Computed values

MgHgGe2P4 [I-4] (+2.4% uniaxial strain along [001], other dimensions held) was studied in PBEsol, where its strong optical absorption onset E_onset at 10 μm⁻¹ equals 1.701 eV, its reflectance at 589 nm equals 44.76 %, its refractive index at 589 nm equals 4.190, its imaginary refractive index (589 nm) equals 1.846, its refractive index at 193 nm equals 1.415 and its imaginary refractive index (193 nm) equals 2.424.
Within r2SCAN, indium monoselenide [Pm-3m] (at the lattice parameters of InTe) is found to have a mean distance to the closest neighbouring atom of 3.343 Å and an average Se-site bond length (8 nearest neighbors) of 3.343 Å.
Within PBEsol, AlCo5IrMo [Amm2] ((100)-plane biaxial strain: -1.5%) is found to have a calculated E_gap of 0.00 eV.
Within LAK, TiWSiC3 [P3m1] is found to have a V/N of 12.4 Å³/atom.
Within G0W0+BSE, Ge2H2Cl4 [P21/c] is found to have an EB of the lowest-lying direct exciton of 1.545 eV, a first bright exciton energy EX of 5.475 eV and a RI at 589 nm (incl. excitons) of 1.801.
Cu3CoC6N6 [P-31m] was studied in RS-DDH, where its calculated minimum direct band gap equals 4.960 eV.
TaTiW2 [P4/mmm] was studied in TPSS, where its density of states N(E) averaged over approximately EF ± 0.4 eV equals 1.180 states/eV per atom.
Within r2SCAN, Ru2Sb3 [R-3c] is found to have a density of states N(E) averaged over approximately EF ± 0.2 eV of 0.627 states/eV per atom.
Within mTASK, Pb4GeS5 [I4] ((001)-plane biaxial strain: -2.4%) is found to have a calculated minimum direct band gap of 1.514 eV.
ZnAu3La4 [Pmm2] was studied in r2SCAN, where its bulk modulus B0 equals 62 GPa.
AlAg2 [Cmmm] (uniaxial [010] strain of +1%) was studied in LAK, where its density of states N(E) averaged over approximately EF ± 0.2 eV equals 0.236 states/eV per atom.
MoTi2Ge2 [P4/mbm] was studied in PET-OMAD-S (machine-learned potential), where its arithmetic mean of the Voigt and Reuss shear moduli equals 99.09 GPa, its VRH-averaged elastic modulus E equals 246.9 GPa, its elastic constant C11 equals 300.7 GPa, its elastic constant C12 equals 137.3 GPa, its elastic constant C13 equals 91.86 GPa and its elastic constant C33 equals 235.2 GPa.
Within HSE06, 2H-CuYO2 [P63/mmc] ((0001)-plane biaxial strain: -3%) is found to have a calculated E_gap of 4.04 eV. As measured, unstrained CuYO2 (phase not stated) has an optical gap of 3.5 eV.
Within PBEsol, V5TaSiC3 [P3m1] is found to have a density of states N(E) averaged over approximately EF ± 0.2 eV of 0.728 states/eV per atom, a spin polarisation near the Fermi level of -7.08 % and a largest local magnetic moment (spin contribution) of 0.332 μB.
Sn3GeO8 [Pmmm] ((010)-plane biaxial strain: -1%) was studied in r2SCAN, where its cell length a equals 3.102 Å, its b lattice parameter equals 6.624 Å, its c-axis lattice parameter equals 6.596 Å, its D_calc equals 6.822 g/cc, its mean distance to the closest neighbouring atom equals 1.984 Å and its min. O–1NN distance equals 1.934 Å.
Within Stillinger-Weber (force field), Zn3CdSe4 [P-4m2] is found to have an elastic constant C44 of 30.13 GPa, a Hill-averaged Poisson ratio of 0.298, a longitudinal wave velocity of the polycrystalline aggregate of 4.298 km s⁻¹, a transverse acoustic velocity vT in polycrystalline form of 2.304 km s⁻¹ and a Debye temperature (elastic) of 265.8 K.
cubic Laves phase Cr2Ti (uniaxial [111] strain of -2.4%) was studied in PBEsol, where its V/N equals 12.9 Å³/atom. As measured, unstrained Cr2Ti (P63/mmc) has a volume of 14.05 Å³/atom (diffraction).
KSbI4 [C2/m] was studied in r2SCAN (remark: doubtful: it includes the strain energy of another functional's geometry), where its formation energy per atom equals -0.96 eV per atom.
Within r2SCAN, Zr2HfN [Immm] ((001)-plane biaxial strain: +0.75%) is found to have a V/N of 18.3 Å³/atom.
In7NAs3P3 [R3m] was studied in r2SCAN, where its V/N equals 25.3 Å³/atom.
Within r2SCAN+SOC, Ru2La2MgLiSi4 [C222] is found to have a density of states N(E) averaged over approximately EF ± 0.2 eV of 0.693 states/eV per atom.
Within LDA, Sn2TiSc3N2 [P3m1] ((0001)-plane biaxial strain: -0.8%) is found to have a calculated E_gap of 0.00 eV.
Within r2SCAN, Ag2Pd2Ba3 [Immm] is found to have a density of states N(E) averaged over approximately EF ± 0.2 eV of 0.465 states/eV per atom.
Within PET-MAD-S 1.6 (machine-learned potential), MgLaAgPb2 [I-4m2] is found to have a V/N of 26.7 Å³/atom.
Within r2SCAN, Pd4MoW [P4/mmm] (sheared by +1.5% between the [001] and [110] axes) is found to have a reflectance at 589 nm of 62.78 %, a refractive index at 589 nm of 2.380, an imaginary refractive index (589 nm) of 3.762, a refractive index at 193 nm of 1.070 and an imaginary refractive index (193 nm) of 2.421.
C2H4N2S2 [P21/c] (P = 4 GPa) was studied in rVV10 (remark: doubtful), where its average electron effective mass equals 2.04 m0.
Within r2SCAN, Al3PtNi2 [P3m1] ((10-10)-plane biaxial strain: -0.5%) is found to have a V/N of 13.3 Å³/atom.
WMo3Se8 [P-6m2] was studied in GFN1-xTB (tight binding) (remark: doubtful: it relaxed to a cell whose proportions differ from the given one's by over 8%), where its V/N equals 19.7 Å³/atom.
Within GW (G0W0 from r2SCAN), Pb3O4 [P42/mbc] (-3.6% uniaxial strain along [110]) is found to have a calculated minimum direct band gap of 2.253 eV.
Ti2CaBaO6 [Pmm2] ((100)-plane biaxial strain: -2.4%) was studied in GW (G0W0 from r2SCAN), where its calculated E_gap equals 3.62 eV.
PbGe2SSe2 [P3m1] was studied in HSE06, where its calculated E_gap equals 0.34 eV.
Cu2Ba2PSbF2 [P4mm] (at the lattice parameters of Ba2Cu2AsSbF2) was studied in OFR2, where its density of states N(E) averaged over approximately EF ± 0.2 eV equals 0.358 states/eV per atom.